* YLuO3 (space group P3m1, #156): r2SCAN volume 13 Å³/atom
* GeC7 (space group P-43m, #215), neutral H(i), 64-atom cell, Ge-rich: r2SCAN (remark: doubtful: it includes the strain energy of another functional's geometry) defect formation energy 2.1 eV
* K5Cl3Br2 (space group C2/m, #12): PBE harmonic average of the effective mass of holes over crystal directions 1.908 m_0, Voigt–Reuss–Hill shear modulus 8.64 GPa, modulus of elasticity (Hill average) 21.87 GPa, Poisson's ratio (Hill) 0.266, polycrystalline longitudinal sound velocity 3.473 km s⁻¹
* TiAl4, (100)-oriented slab, about 11 Å thick ({210} on the underlying cubic axes), with Ag for the outermost Al: AM05 density of states within about 0.2 eV of the Fermi energy 0.591 states/eV per atom
* CaCd2As2 (space group P-3m1, #164), (11-20) facet, 4.5 Å film: MS2 theoretical E_gap 1.2 eV
* Zr3CN2 (space group P-3m1): SevenNet-0 (machine-learned potential) minimum optical phonon frequency ω_min at the Γ point (imaginary modes negative) 111.4 cm^-1
* HfCoGa (space group P-62m): LDA (remark: doubtful: it includes the strain energy of another functional's geometry) formation energy -0.6 eV/atom
* Ge3Si (space group P3m1, #156): LAK theoretical lowest direct bandgap 0.669 eV
* NbSiC2 (space group P63mc, #186), (11-20) facet, 6.4 Å film: PBE WF 3.8 eV
* Ga5As4Sb (space group R3m, #160), (11-20) facet, 6.1 Å film: WC electron affinity 4.7 eV
* TiCrC2 (space group R-3m, #166): PBEsol (remark: doubtful) density of states within about 0.2 eV of the Fermi energy 0.499 states/eV per atom, ⟨v_F⟩ 2.788 10⁵ m/s
* BiCu (space group P63/mmc, #194), (11-20) facet, 11.1 Å film: PBE average distance from each atom to its closest neighbor 2.690 Å, film thickness (nucleus to nucleus) 8.805 Å, shortest interatomic distance 2.595 Å
* La2In9Ga3 (space group Cm, #8): PET-OMat-S (machine-learned potential) bulk elastic modulus 47 GPa
* ZrCuSiP (space group P4/nmm, #129), (100) facet, 7.1 Å film: PBE density of states within about 0.2 eV of the Fermi energy 0.492 states/eV per atom
* ZnHgB4C2Si2 (space group Pm, #6): SCAN density of states within about 0.4 eV of the Fermi energy 0.107 states/eV per atom
* rock-salt ScN (space group Fm-3m), neutral Sc vacancy, 32-atom cell: r2SCAN (remark: doubtful: the moment doesn't fit the electron count, so bands are partly filled on this k-mesh) theoretical largest energy gap near the Fermi level 0.673 eV, theoretical highest occupied to lowest unoccupied eigenvalue gap 0.000 eV; vs experimental value: undoped ScN (rock salt, Fm-3m): band gap = 1.2 eV (ARPES)
* yttrium orthoscandate (YScO3) (space group P3m1, #156): PBE lattice constant a 3.540 Å, lattice parameter c 5.797 Å, mass density 4.801 g/cm³, average distance from each atom to its closest neighbor 2.168 Å, shortest interatomic distance 2.071 Å; vs experimental value: YScO3 (perovskite, Pnma): density = 4.931 g/cm³ (from unit-cell volume)
* TiAu2 (space group I4/mmm, #139), (001) facet, 8.5 Å film: r2SCAN density of states within about 0.2 eV of the Fermi energy 1.014 states/eV per atom, spin polarization around the Fermi energy 19.07 %, maximum site-projected spin moment 0.537 Bohr magnetons
* SnSiO4 (space group P-421m), (100) surface, 4.5 Å film: PBE0@PBE theoretical lowest direct bandgap 5.298 eV
* Al2SeS (space group R3m), neutral S interstitial, 28-atom cell, from the pure elements: PBE+D3(BJ) defect formation energy -1.0 eV
* alpha-quartz germanium(IV) oxide: TPSS (remark: doubtful: it includes the strain energy of another functional's geometry) formation energy -1.5 eV/atom; vs experimental value: formation enthalpy = -551 kJ/mol (hexagonal, 298 K)
* CSi7 (space group Cm), (010) surface, 9.1 Å film: PBEsol density of states within about 0.2 eV of the Fermi energy 0.290 states/eV per atom
* rock-salt lead monoselenide (space group Fm-3m, #225), (001) facet, 15.3 Å film: PBEsol surface energy 0.3 J/m^2
* CoPdNi (space group P3m1), (11-20) surface, 5.3 Å film: PBE surface energy 1.8 J/m^2
* germanium(IV) selenide (GeSe2), Bi(Ge) in a sheet, 1 in 12: PET-OMAD-S (machine-learned potential) energy of substitution 0.5 eV
* ZrNbF6 (space group Fm-3m, #225), neutral Zr(Nb), 32-atom cell: PBE density of states within about 0.4 eV of the Fermi energy 0.773 states/eV per atom
* α-Na2MgPb, neutral V(Pb), 32-atom cell: PBE (remark: doubtful: the moment doesn't fit the electron count, so bands are partly filled on this k-mesh) cell spin magnetic moment 0.783 Bohr magnetons, maximum site-projected spin moment 0.008 Bohr magnetons
* TaWS4 (space group Pm, #6), two-dimensional crystal, 1 layer: rev-vdW-DF2 WF 6.0 eV
* zinc tin diarsenide (ZnSnAs2) (space group R3m, #160), Te(As) (next to 1 Sn and 3 Zn), 1 in 14: PBEsol density of states within about 0.4 eV of the Fermi energy 0.143 states/eV per atom
* Pb2GeSi9C12 (space group P3m1): HSE06 (remark: doubtful: it includes the strain energy of another functional's geometry) formation energy referenced to the P-43m phases of PbSi3C4 and GeSi3C4 6.366 meV/atom
* wurtzite beryllium telluride, Bi(Te), 5.56% Bi: PBEsol lattice constant a 3.945 Å, lattice parameter c 6.560 Å, doped-site bond distance d_avg, averaged over the 4 nearest neighbours 2.474 Å, volume change per atom 0.161 %
* WC-type niobium(III) nitride (space group P-6m2, #187), (11-20) facet, 5.9 Å film: PBE surface energy 2.8 J/m^2